Computed values

trigonal Sn3SeTe2 (space group P-3m1) by DFT-PBEsol => incompressibility 50 GPa
B1 CaTe by PET-OMAD-S (machine-learned potential) => incompressibility 42 GPa; vs measured: bulk modulus = 42 GPa (NaCl type, mean cation polyhedral modulus, equals crystal's by symmetry)
orthorhombic BeCd4SSe4 (space group Imm2) by PET-OMAD-S (machine-learned potential) => incompressibility 57 GPa
tetragonal Rb6Au4BrCl (space group I4/mmm) by MACE-MPA-0 (machine-learned potential) => incompressibility 12 GPa
CsKCd2SPo2 (space group Cm) by DFT (LDA) => incompressibility 20 GPa
chalcopyrite CuInS2 (space group I-42d) by DFT (r2SCAN) => incompressibility 73 GPa; vs measured: bulk modulus = 75 GPa
monoclinic Mg2Nb2O7 (space group C2/m) by DFT-PBEsol => incompressibility 107 GPa
orthorhombic Pt3Pd3Ag3CdIn2 (space group Cmm2) by DFT (r2SCAN) => incompressibility 148 GPa
triclinic SrHfSe3 (space group P-1) by PET-MAD-S 1.6 (machine-learned potential) => incompressibility 31 GPa
Fe8Co2InSn (space group I4/mmm) by PET-OMat-S (machine-learned potential) => incompressibility 96 GPa
Sc3C (space group P63/mcm) by DFT-PBEsol => incompressibility 57 GPa
Ti5Ta (space group P-1) by EAM (force field) => incompressibility 119 GPa